DFT results

formula & space group & case & method & remark & result & experimental value \\
\hline
gamma-CuBr & - & uniaxial strain ε = +1% along [111] & PBE+D3(BJ) & - & elastic strain energy 0.257 meV per atom; uniaxial stress σ (positive in tension) 0.356 GPa & - \\
orthorhombic Pb4 S1 Se1 Te2 & Pmm2 & +0.8% biaxial strain in the (010) plane & r2SCAN & doubtful & electron effective mass m* 0.16 m_e & - \\
AgCaOF & P4/nmm & - & PBE & - & calculated E$_g$^dir 0.330 eV & - \\
Zn$_2$ScKF$_8$ & Cm & - & PET-MAD-S 1.6 (machine-learned potential) & without LO-TO splitting & highest phonon wavenumber at q = 0 (without LO–TO splitting) 578 cm⁻¹ & - \\
ordered Si$_{0.5}$Ge$_{0.5}$ & I$\bar{4}$m2 & - & PET-OMat-S (machine-learned potential) & - & ΔH$_f$ 0.35 eV/atom & - \\
Ru$_9$Re & P$\bar{6}$m2 & +0.5% equibiaxial strain in (0001) & LDA & - & out-of-plane strain ε$_⊥$ for the (0001) orientation -0.262 % & - \\
c-BN & - & -1% equibiaxial strain in (001) & r2SCAN & - & calculated E$_g$^dir 9.528 eV & BN (hexagonal (layered), P63/mmc): smallest direct gap = 6.42 eV (film, 300 K, photocurrent excitation spectroscopy) \\
PtCs$_2$C$_2$ & P$\bar{3}$m1 & - & PW91 & doubtful & direction-averaged hole mass m$_h$ (harmonic mean) 0.396 m_e & - \\
Ag$_5$PS$_4$Cl$_2$ & Amm2 & +0.8% equibiaxial strain in (010) & PBE & - & frequency of the lowest Γ-point optical mode (negative values denote imaginary frequencies) 17.84 cm⁻¹; mean electronic dielectric constant ε$_∞$ 6.202; n$_{avg}$ (long-wavelength limit, mean over directions) 2.490 & - \\
Pb3ZrTi2O9 & Pmm2 & -1.5% biaxial strain in the (010) plane & PET-OMat-S+D3(BJ) (machine-learned potential) & - & cell volume per atom 13.3 Å³/atom & - \\
ordered Na$_{0.5}$Li$_{0.5}$Pd$_3$ & C2/m & +2% equibiaxial strain in (001) & LDA & - & calculated band-gap energy 0.00 eV & - \\
PtLaSb & F$\bar{4}$3m & - & PBEsol & - & calculated E$_g$^dir 0.281 eV & - \\
LiNaSiH$_6$ & F$\bar{4}$3m & - & PET-OMAD-S (machine-learned potential) & - & frequency of the lowest Γ-point optical mode (negative values denote imaginary frequencies) -146.1 cm⁻¹ & - \\
GeSb2SeTe3 & - & sheet, +4% biaxial strain in its plane & PET-OMAD-S (machine-learned potential) & - & elastic strain energy 15.78 meV per atom; mean normal membrane stress (tension positive) 2.717 N/m & - \\
ordered Mg$_{0.5}$Zn$_{0.5}$O & P$\bar{4}$m2 & - & LDA & - & static dielectric constant ε$_0$ 7.2 & - \\
Bi$_3$Sr$_4$ & I$\bar{4}$3d & - & PET-OMat-S (machine-learned potential) & - & ΔH$_f$ -0.87 eV/atom & - \\